Compound	Space group	System	Theory	Volume [Å³ per atom]	expt.
ZrTa2C3	P-3m1	-	GGA-PBE	12	-
ZnAl2O4 spinel	Fd-3m	-	rigid-ion Morse (force field)	9	volume 9.46 Å³/atom (diffraction)
fcc Pd	-	external pressure of 5 GPa	PET-MAD-S 1.6 (machine-learned potential)	14	Pd (Fm-3m) at ambient pressure: volume 14.71 Å³/atom (diffraction)
In2Ni	I4/mcm	-	MACE-MPA-0 (machine-learned potential)	19	-
InAl2P2As	I-4m2	+3% biaxial strain in the (001) plane	revTPSS	24	-
matlockite-type BaFCl	P4/nmm	at 6 GPa	PET-OMAD-S (machine-learned potential)	20	BaFCl (P4/nmm) at ambient pressure: volume 23.25 Å³/atom (diffraction)
Ge5Si	P3m1	+1.5% (11-20) biaxial strain	PET-OMAD-S (machine-learned potential)	23	-
antifluorite K2Te	-	-	GGA-PBEsol	44	volume 46.50 Å³/atom (diffraction)